Computed values

Fe3 Pd2 (I4/mmm) by DFT-PBEsol => volume per atom 12.9 Å3/atom
defect chalcopyrite CdIn₂Te₄, +1.6% uniaxial strain parallel to [001] by SevenNet-l3i5 (machine-learned potential) => volume per atom 37.6 Å3/atom [lab value: unstrained CdIn2Te4 (I-4): volume 34.10 Å³/atom (diffraction)]
Fe4Co2PtNi (Amm2), -2.4% uniaxial strain along [100] by EAM (force field) (remark: doubtful: it relaxed to a cell whose proportions differ from the given one's by over 8%) => volume per atom 11.4 Å3/atom
Ga1 N2 Sc1 (P3m1) by DFT-PBEsol => volume per atom 10.3 Å3/atom
AgLiMnS2 (I-4m2) by PET-OMat-S (machine-learned potential) (remark: not the ground state) => volume per atom 18.5 Å3/atom
Mg4 S3 Te1 (Pm), +1.5% uniaxial strain parallel to [010] by DFT-r2SCAN => volume per atom 25.1 Å3/atom
Co1 Ge4 Ni1 Pt2 (Pm), -0.8% uniaxial strain parallel to [100] by PET-OMat-S (machine-learned potential) => volume per atom 15.2 Å3/atom
C1 Si1 (P6₃/mmc) by GFN1-xTB (tight binding) => volume per atom 15.5 Å3/atom [lab value: C1 Si1 (R3m): volume 10.36 Å³/atom (diffraction)]
Ga1 Li2 Mn3 O8 (R3̄m) by DFT-r2SCAN => volume per atom 9.6 Å3/atom
NaZn2BO3F2 (R32), at 5 GPa by DFT-PBEsol => volume per atom 11.3 Å3/atom
Hf3 Ni2 Si3 (Cmcm), biaxial ε∥ = -3%, (001) plane by PET-OMat-S (machine-learned potential) => volume per atom 14.7 Å3/atom [lab value: unstrained Hf3 Ni2 Si3 (Cmcm): volume 15.35 Å³/atom (diffraction)]
Al1 In6 P3 Sb4 (R3m), under an applied pressure of 1.5 GPa by PET-OMat-S (machine-learned potential) => volume per atom 30.2 Å3/atom